Simulation summary

formula & symmetry & system & measured & method & remark & volume [Å³/atom] \\
\hline
YO & F-43m, No. 216 & (110) biaxial strain, ε = -2% & - & PBEsol & - & 17.3 \\
Au & Fm-3m & +1.6% biaxial strain in the (001) plane & unstrained Au (Fm-3m): volume 16.88 Å³/atom (293 K, diffraction) & EAM (force field) & - & 16.9 \\
wurtzite ZnS & P6_3mc, No. 186 & (10-10) biaxial strain, ε = -0.75% & unstrained ZnS (P63mc): volume 19.81 Å³/atom (diffraction) & SCAN & - & 19.2 \\
rock-salt ScAs & - & - & volume 20.39 Å³/atom (diffraction) & SevenNet-0 (machine-learned potential) & - & 20.7 \\
HfMoCN & P3m1, No. 156 & (0001) biaxial strain, ε = -2% & - & PBEsol & - & 10.6 \\
zinc-blende AlAs & F-43m & -1% uniaxial strain along [111] & unstrained AlAs (F-43m): volume 22.67 Å³/atom (diffraction) & GFN1-xTB (tight binding) & - & 21.6 \\
Na2CuO2 & Immm & - & - & PBEsol & doubtful: the run may have ended in a false, metastable or unconverged electronic or spin state & 13.1 \\
RuCoNiSi6 & P3m1 & -1.5% biaxial strain in the (0001) plane & - & MACE-MPA-0 (machine-learned potential) & - & 13.6 \\
GaB5N3P3 & P3m1, No. 156 & at 1.5 GPa & - & GFN1-xTB (tight binding) & - & 10.1 \\
MgSn2Zn5Te8 & P3m1, No. 156 & - & - & PBE & - & 33.4 \\
TiMoTe4 & P-6m2, No. 187 & (0001) biaxial strain, ε = +1.5% & - & rev-vdW-DF2 & - & 26.9 \\
NaLiTaNbO6 & R3, No. 146 & - & - & PET-OMAD-S+D3(BJ) (machine-learned potential) & - & 11.1 \\
cubic SrSnO3 & Pm-3m & - & SrSnO3 (Pnma): volume 13.13 Å³/atom (diffraction) & MS2 & - & 13.5 \\
LiRhO2 & R-3m & - & - & WC & - & 11.8 \\
ScGe2SbS5 & P3m1, No. 156 & - & - & rVV10 & - & 22.2 \\
TiNiGeSi & Pm & -0.8% biaxial strain in the (001) plane & - & MACE-MPA-0 (machine-learned potential) & - & 14.2 \\